Simulation summary

crystal	symmetry	case	functional	remark	result	experimental value
AgSO$_4$	I-4	-	r2SCAN	-	lowest zone-centre optic mode frequency (negative when imaginary) -26.93 1/cm	-
Bi$_2$Be$_2$LiK	P-3m1	-	LDA	-	theoretical lowest direct bandgap 0.403 eV	-
Sr2TiSnO6	I4/m	-	LDA	doubtful: it includes the strain energy of another functional's geometry	mixing energy relative to SrTiO$_3$ and SrSnO$_3$ in the I4/mcm structure 4.255 meV atom⁻¹	-
IrLu	P6$_3$/mmc	-1.2% axial strain in the [0001] direction	PBEsol	-	theoretical E$_{gap}$ 0.00 eV	-
Sn$_2$HfSe$_6$	R-3	-	revTPSS	doubtful: it includes the strain energy of another functional's geometry	ΔH$_f$ -0.67 eV per atom	-
K$_2$H$_2$SSe	Pm	-	r2SCAN	-	ΔH$_f$ -0.87 eV per atom	-
Pd$_2$ZrMg	I4/mmm	-	HSE06	-	volume per atom 17.3 Å^3/atom	-
TaLaO$_4$	I4$_1$/a	-	r²SCANh+SOC	-	theoretical lowest direct bandgap 6.277 eV	-
Bi$_2$STeBr$_2$	P3m1	-	optPBE-vdW	-	volume per atom 34.1 Å^3/atom	-
Hf$_3$Ti$_2$CN$_4$	P-6m2	-	MS-PBEl	-	mean density of states in a window of roughly ±0.2 eV centred on E$_F$ 0.729 states/eV per atom	-
ZrMo2O8	Pmn21	+2% uniaxial strain along [010]	PBEsol	-	volume per atom 18.2 Å^3/atom	unstrained ZrMo2O8 (Pmn21): volume = 17.87 Å³/atom (diffraction)
AlInPSb	R3m	-	LAK	-	mean density of states in a window of roughly ±0.2 eV centred on E$_F$ 0.025 states/eV per atom	-